tetrabromostannane (space group #14) (pressurized to 4 GPa) was studied in r²SCAN+D3(BJ), where its lattice constant a equals 9.513 Å, its lattice parameter b equals 6.429 Å, its c equals 9.607 Å, its volumetric mass density equals 5.053 g/cm³, its mean NN distance equals 2.437 Å and its distance from bromine to the closest atom in its first coordination shell equals 2.433 Å. As measured, SnBr4 (P21/c) has a = 10.59, b = 7.1, c = 10.66 Å (diffraction, on the paper's own axes). As measured, SnBr4 (P21/c) at ambient pressure has a density of 3.7 g/cm³ (298 K).
dinickel phosphide (space group #189) (uniaxially strained by -3.6% along [0001]) was studied in DFT (PBE), where its lattice constant a equals 5.959 Å, its c equals 3.243 Å, its volumetric mass density equals 7.412 g/cm³, its mean NN distance equals 2.273 Å, its distance from nickel to the closest atom in its first coordination shell equals 2.224 Å and its distance from nickel to the furthest atom in its first coordination sphere equals 2.637 Å. In experiments on unstrained Ni2P (Fe2P type, P-62m), a = 5.864, c = 3.385 Å (915 degrees noted beside entry). In experiments on unstrained Ni2P (P-62m), the density is 7.2 g/cm³ (pycnometry).
Within DFT (PBEsol), Sr₂BiNbO₆ (space group #25) is found to have a lattice constant a of 3.977 Å, a lattice parameter b of 7.819 Å, a c of 5.354 Å, a volumetric mass density of 5.717 g/cm³ and a mean NN distance of 2.084 Å.
Within PBE+D3(BJ), 1T-hafnium(IV) sulfide (space group #164) ((0001) in-plane biaxial strain of +2%) is found to have a lattice constant a of 3.670 Å, a c of 5.709 Å, a volumetric mass density of 6.049 g/cm³, a mean NN distance of 2.551 Å, a distance from sulfur to the closest atom in its first coordination shell of 2.551 Å and a distance from sulfur to the furthest atom in its first coordination sphere of 2.551 Å. In the lab, unstrained HfS2 (hexagonal, P-3m1) shows a density of 6 g/cm³. In the lab, unstrained HfS2 (octahedral coordination, P-3m1) shows a = 3.635, c = 5.837 Å.